hafnium(IV) sulfide, sheet, in the TaS2 lattice / PBE / theoretical band gap 0.18 eV
orthorhombic Ag1 Cu2 Sn1 [Amm2], under biaxial strain of -1.5% in the (100) plane / PW91 / theoretical band gap 0.00 eV
tetragonal Ba1 Hf2 O6 Sr1 [P4/mmm] / HSE06@PBE / theoretical band gap 5.47 eV
tetragonal chromium(III) vanadate [P-421m], under biaxial strain of +1.2% in the (100) plane / PBE / theoretical band gap 0.00 eV; vs measured: CrVO4 (Cmcm): optical gap 2.62 eV (from a Tauc plot for direct transitions, at room temperature, by optical absorption, on a pressed polycrystalline pellet)
trigonal Cu2 In1 O4 Sc1 [P-3m1], under biaxial strain of -3% in the (0001) plane / HSE06 / theoretical band gap 2.14 eV
trigonal Ge3 Sn1 [P3m1], +0.5% strain applied along the [0001] axis / LDA / theoretical band gap 0.00 eV
trigonal Al4 S1 Se3 [P3m1] / HSE06 / theoretical band gap 1.92 eV
FeSi-type ruthenium monosilicide / HSE06@PBE / theoretical band gap 0.47 eV; vs measured: band gap 0.31 eV (activated resistivity)
hexagonal Au2 Sc1 [P6/mmm], pressure: 3 GPa / vdW-DF-cx / theoretical band gap 0.00 eV
rhombohedral C5 Hf8 [R-3m] / rev-vdW-DF2 / theoretical band gap 0.00 eV
tetragonal O6 Pb2 Sb1 Sc1 [P4/mmm] / HSE06 / theoretical band gap 3.39 eV
tetragonal Ge1 O8 Si2 Sn1 [I-4m2] / HSE06 / theoretical band gap 3.48 eV
monoclinic Nb1 O5 Ta1 [C2/m] / HSE06@PBE / theoretical band gap 3.71 eV
trigonal Ga1 In1 N4 Sc2 [P3m1], P3m1 ordered phase, 30% dissimilar pairs / PBE / theoretical band gap 1.23 eV
α-diplatinum silicide, uniaxial strain ∥ [001]: +1.5%, transverse dimensions constant / rSCAN / theoretical band gap 0.00 eV
tetragonal Br2 Cd1 Hg1 I2 [P-4m2], +0.5% strain applied along the [110] axis / B3LYP / theoretical band gap 2.45 eV
YSc2GaN4 [P4/mmm], on the lattice of YSc2InN4 / r²SCAN0 / theoretical band gap 2.47 eV
tetragonal Al2 Ga1 N4 Sc1 [P-42m], sheared by +2.25% between the [001] and [100] axes / GW (G₀W₀@PBE) / theoretical band gap 4.14 eV
Sn2CO2 [I-4m2], at 6 GPa / GW (G₀W₀@PBE) / theoretical band gap 1.02 eV
Hf2SSe3, sheet, +1.5% biaxial strain in its plane / PBEsol / theoretical band gap 0.83 eV
orthorhombic rubidium niobate [Amm2], in the KNbO3 lattice / HSE06 / theoretical band gap 3.37 eV
PbB2GeO6 [R-3], +1.5% biaxial strain in the (0001) plane / HSE06@PBE / theoretical band gap 5.00 eV
hexagonal C2 Si1 Ti1 [P63mc] / HSEsol / theoretical band gap 1.63 eV
Ca2ScNbO6 [P4/mmm], at 4.5 GPa / HSEsol / theoretical band gap 2.56 eV